{"compound": "Al1 Co2 Si1", "system": "(110) surface slab, about 8 Å thick (on the ordered crystal's own axes), with Ga for the outermost Al", "method": "HISS", "calculated band gap [eV]": 0.00}
{"compound": "Nb1 O4 W1(110) surface", "space_group": "I41md", "system": "7.3 Å film", "method": "HISS", "calculated band gap [eV]": 0.00}
{"compound": "RhAuIn4", "space_group": "P4/mmm", "system": "(101) surface, 7.4 Å film", "method": "HSE06", "calculated band gap [eV]": 0.00}
{"compound": "Cd2 Mg1 S3 Te1 Zn1", "space_group": "Pm", "method": "PBEsol", "calculated band gap [eV]": 1.14}
{"compound": "Co2 Ge2 Ni3 Ru3 Si6", "space_group": "P1", "method": "HISS", "calculated band gap [eV]": 0.00}
{"compound": "As4 Sc5 Se1(110) surface", "space_group": "I4/m", "system": "6.0 Å film", "method": "BEEF-vdW", "calculated band gap [eV]": 0.00}
{"compound": "Au5 La4 Y1", "space_group": "P4/mmm", "method": "HSE06", "calculated band gap [eV]": 0.00}
{"compound": "LaZr8", "space_group": "I4/mmm", "method": "PBEsol", "calculated band gap [eV]": 0.00}
{"compound": "Lu1 Po2 Tl1(11-20) surface", "space_group": "R-3m", "system": "8.8 Å film", "method": "r2SCAN", "calculated band gap [eV]": 1.41}
{"compound": "Al3 Ga2 Ir1 Sc3(10-10) surface", "space_group": "P-62m", "system": "5.7 Å film", "method": "HSE06", "calculated band gap [eV]": 0.00}
{"compound": "In5 N1 P4(11-20) surface", "space_group": "R3m", "system": "6.1 Å film", "method": "HSE06", "calculated band gap [eV]": 1.48}
{"compound": "C2 N1 Y6(010) surface", "space_group": "C2/m", "system": "7.1 Å film", "method": "HSE06", "calculated band gap [eV]": 0.00}
{"compound": "I2 Mg1", "space_group": "R-3m", "system": "2D slab, 3 layers", "method": "optB86b-vdW", "calculated band gap [eV]": 3.59}
{"compound": "Al4 As1 P3(11-20) surface", "space_group": "P3m1", "system": "5.8 Å film", "method": "HSE06", "calculated band gap [eV]": 1.94}
{"compound": "Ge1 Se3 Sn2(11-20) surface", "space_group": "P3m1", "system": "6.2 Å film", "method": "HISS", "calculated band gap [eV]": 1.05}
{"compound": "Hf1 O4 Sn1", "space_group": "P2/c", "method": "HISS", "calculated band gap [eV]": 6.34}
{"compound": "P2 S6 Ti1", "space_group": "R3", "system": "2D slab, 1 layer", "method": "HSEsol", "calculated band gap [eV]": 2.34}
{"compound": "Zr2TiPd5", "space_group": "I4/mmm", "method": "HSE06", "calculated band gap [eV]": 0.00}
{"compound": "MAX-phase Nb2GaC(11-20) surface", "system": "6.2 Å film", "method": "PBEsol", "calculated band gap [eV]": 0.00}
{"compound": "Co1 Ni2(0001) surface", "space_group": "P-3m1", "system": "18.0 Å film", "method": "rVV10", "calculated band gap [eV]": 0.00}
{"compound": "B1 Co1 La1 N1(100) surface", "space_group": "P4/nmm", "system": "16.6 Å film", "method": "HSE06", "calculated band gap [eV]": 0.00}
{"compound": "Ca1 O3 Ti1(10-11) surface", "space_group": "R-3", "system": "17.4 Å film", "method": "r²SCAN+rVV10", "calculated band gap [eV]": 4.03, "experimental value": "bulk Ca1 O3 Ti1 (Pnma): band gap 3.4 eV (single crystal)"}
{"compound": "Pd2 Pr1 Si2(100) surface", "space_group": "I4/mmm", "system": "4.1 Å film", "method": "PBEsol+SOC", "remark": "not the ground state", "calculated band gap [eV]": 0.00}
{"compound": "Cu4Si2Se5S", "space_group": "Cm", "method": "MS2", "calculated band gap [eV]": 1.00}